ZrSeTe, sheet, two layers, turned 180°, Te over a hollow by PBE+D3(BJ) -> lattice constant a 3.749 Å, mean distance to the nearest neighbour 2.761 Å, height between the outermost atoms 10.03 Å, spacing of the two layers' centres 6.482 Å
GaAlP2 in Pmc21 by DFT-PBEsol -> lattice constant a 3.850 Å, lattice constant b 6.660 Å, lattice constant c 6.332 Å, density 3.245 g/cm³, mean distance to the nearest neighbour 2.358 Å, mean distance from Ga to its 4 nearest neighbours 2.360 Å
AgGaO₂ (silver gallium oxide) in P3m1 by DFT-PBEsol -> lattice constant a 3.135 Å, lattice constant c 6.190 Å, density 6.604 g/cm³, mean distance to the nearest neighbour 1.934 Å, mean distance from Ag to its 4 nearest neighbours 2.288 Å
ordered NiGe₀.₅Si₀.₅ in Pmn2₁ by DFT-PBE -> lattice constant a 3.399 Å, lattice constant b 5.326 Å, lattice constant c 5.735 Å, density 6.976 g/cm³, mean distance to the nearest neighbour 2.322 Å, mean distance from Ni to its 10 nearest neighbours 2.542 Å
ZrS₂ (zirconium sulfide), 2D form, 180°-twisted bilayer, S-on-S stacking by PBE+D3(BJ) -> lattice constant a 3.638 Å, mean distance to the nearest neighbour 2.557 Å, height between the outermost atoms 9.188 Å, spacing of the two layers' centres 6.269 Å
InSbTe₃, 2D form, bilayer, parallel stacking, Te above subsurface Te by PBE+D3(BJ) -> lattice constant a 4.266 Å, mean distance to the nearest neighbour 2.980 Å, height between the outermost atoms 16.90 Å, spacing of the two layers' centres 9.798 Å
MoSe₂ (molybdenum selenide), 2D form, 180°-twisted bilayer, Se-on-Se stacking by PBE+D3(BJ) -> lattice constant a 3.280 Å, mean distance to the nearest neighbour 2.530 Å, height between the outermost atoms 10.33 Å, spacing of the two layers' centres 6.978 Å
WTe₂ (tungsten telluride), 2D form, bilayer, one layer rotated by 180°, Te directly above W by rev-vdW-DF2 -> lattice constant a 3.535 Å, mean distance to the nearest neighbour 2.735 Å, height between the outermost atoms 10.70 Å, spacing of the two layers' centres 7.053 Å
HfSeTe, 2D form, bilayer, one layer rotated by 180°, Te directly above Se by PBE+D3(BJ) -> lattice constant a 3.806 Å, mean distance to the nearest neighbour 2.737 Å, height between the outermost atoms 10.41 Å, spacing of the two layers' centres 7.028 Å
MnPtPdNi in Pmmm by DFT-PBEsol -> lattice constant a 3.658 Å, lattice constant b 3.790 Å, lattice constant c 3.817 Å, density 13.03 g/cm³, mean distance to the nearest neighbour 2.633 Å, mean distance from Mn to its 12 nearest neighbours 2.655 Å
CdF₂ (cadmium fluoride), 2D form, bilayer, parallel stacking, F above subsurface F by PBE+D3(BJ) -> lattice constant a 3.527 Å, mean distance to the nearest neighbour 2.269 Å, height between the outermost atoms 6.310 Å, spacing of the two layers' centres 4.299 Å
MnBi₂Te₄ (manganese bismuth telluride), 2D form, bilayer, parallel stacking, Te above subsurface Te by PBE+D3(BJ) -> lattice constant a 4.261 Å, mean distance to the nearest neighbour 2.965 Å, height between the outermost atoms 24.28 Å, spacing of the two layers' centres 13.47 Å
CuPt-ordered GaP₀.₅As₀.₅ by DFT-PBEsol -> lattice constant a 3.922 Å, lattice constant c 19.23 Å, density 4.773 g/cm³, mean distance to the nearest neighbour 2.379 Å, mean distance from P to its 4 nearest neighbours 2.378 Å
paraelectric TaLiO₃ by DFT-PBEsol -> lattice constant a 5.183 Å, lattice constant c 13.66 Å, density 7.392 g/cm³, mean distance to the nearest neighbour 1.971 Å, mean distance from Li to its 3 nearest neighbours 1.968 Å [observed: a = 5.22, c = 13.763 Å (trigonal); TaLiO3 (3m, R3c): density = 7.45 g/cm³ (single crystal)]
InPN₂, 2D form, 180°-twisted bilayer, N-on-N stacking by PBE+D3(BJ) -> lattice constant a 2.991 Å, mean distance to the nearest neighbour 1.812 Å, height between the outermost atoms 10.86 Å, spacing of the two layers' centres 7.127 Å
SnZrS₂Se₂ in P3m1 by PBE+D3(BJ) -> lattice constant a 3.718 Å, lattice constant c 11.81 Å, density 5.076 g/cm³, mean distance to the nearest neighbour 2.619 Å, mean distance from Se to its 3 nearest neighbours 2.695 Å
Zr3O in P6322 by DFT-PBEsol -> lattice constant a 5.587 Å, lattice constant c 5.158 Å, density 6.899 g/cm³, mean distance to the nearest neighbour 2.251 Å, mean distance from Zr to its 2 nearest neighbours 2.251 Å [observed: Zr3O (P6322): a = 5.617, c = 5.185 Å (powder, doped, neutron diffraction)]
PdBr₂ (palladium bromide) in R3̄m by rev-vdW-DF2 -> lattice constant a 3.817 Å, lattice constant c 17.07 Å, density 6.156 g/cm³, mean distance to the nearest neighbour 2.652 Å, mean distance from Br to its 3 nearest neighbours 2.652 Å [observed: PdBr2 (monoclinic, P21/c): density = 5.173 g/cm³ (289 K)]
BiSbTe₃, 2D form, bilayer, parallel stacking, Te above subsurface Te by PBE+D3(BJ) -> lattice constant a 4.300 Å, mean distance to the nearest neighbour 3.051 Å, height between the outermost atoms 17.53 Å, spacing of the two layers' centres 10.07 Å
GaAlCO in P3m1 by DFT-PBEsol -> lattice constant a 3.295 Å, lattice constant c 5.092 Å, density 4.326 g/cm³, mean distance to the nearest neighbour 1.915 Å, mean distance from C to its 4 nearest neighbours 1.943 Å
Zn₂AsBr, 2D form by PBE+D3(BJ) -> lattice constant a 4.121 Å, mean distance to the nearest neighbour 2.448 Å, height between the outermost atoms 3.607 Å
InMnO3 in P63/mmc by DFT-PBEsol (remark: not the ground state) -> lattice constant a 3.366 Å, lattice constant c 11.75 Å, density 6.273 g/cm³, mean distance to the nearest neighbour 1.980 Å, mean distance from Mn to its 5 nearest neighbours 1.935 Å
chalcopyrite AgAlS2 in I-42d by DFT-PBEsol -> lattice constant a 5.627 Å, lattice constant c 10.45 Å, density 3.995 g/cm³, mean distance to the nearest neighbour 2.324 Å, mean distance from S to its 4 nearest neighbours 2.386 Å [observed: a = 5.707, c = 10.28 Å (chalcopyrite, 298 K), density = 3.94 g/cm³ (chalcopyrite)]
TaC (tantalum carbide) in P6₃mc by DFT-PBEsol -> lattice constant a 3.399 Å, lattice constant c 10.99 Å, density 11.65 g/cm³, mean distance to the nearest neighbour 2.065 Å, mean distance from Ta to its 4 nearest neighbours 2.075 Å [observed: TaC (NaCl type, Fm-3m): density = 14.65 g/cm³ (X-ray)]
GaS (gallium sulfide), 2D form, parallel bilayer, S-on-Ga stacking by r2SCAN+D3(BJ) -> lattice constant a 3.576 Å, mean distance to the nearest neighbour 2.327 Å, height between the outermost atoms 12.37 Å, spacing of the two layers' centres 7.781 Å
half-Heusler NiTiSi by DFT-PBEsol -> lattice constant a 5.517 Å, density 5.327 g/cm³, mean distance to the nearest neighbour 2.389 Å, mean distance from Si to its 4 nearest neighbours 2.389 Å
ordered InTe₀.₅Se₀.₅, 2D form, parallel bilayer, Se-on-Te stacking by PBE+D3(BJ) -> lattice constant a 4.153 Å, mean distance to the nearest neighbour 2.746 Å, height between the outermost atoms 14.83 Å, spacing of the two layers' centres 9.345 Å
SnO₂ (tin oxide), 2D form, bilayer, parallel stacking, O above subsurface O by PBE+D3(BJ) -> lattice constant a 3.215 Å, mean distance to the nearest neighbour 2.116 Å, height between the outermost atoms 6.681 Å, spacing of the two layers' centres 4.650 Å
CdCl2, sheet by r2SCAN+D3(BJ) -> lattice constant a 3.828 Å, mean distance to the nearest neighbour 2.645 Å, height between the outermost atoms 2.906 Å
GeSb₂S₄, 2D form by rev-vdW-DF2 -> lattice constant a 3.843 Å, mean distance to the nearest neighbour 2.656 Å, height between the outermost atoms 10.06 Å
ordered In₀.₅Ga₀.₅S, 2D form, bilayer, parallel stacking, S over S by PBE+D3(BJ) -> lattice constant a 3.722 Å, mean distance to the nearest neighbour 2.446 Å, height between the outermost atoms 13.54 Å, spacing of the two layers' centres 8.593 Å
ordered Cd₀.₅Zn₀.₅Se₀.₂₅Te₀.₇₅ in Pmm2 by DFT-PBE -> lattice constant a 4.449 Å, lattice constant b 8.858 Å, lattice constant c 6.319 Å, density 5.449 g/cm³, mean distance to the nearest neighbour 2.650 Å, mean distance from Zn to its 4 nearest neighbours 2.652 Å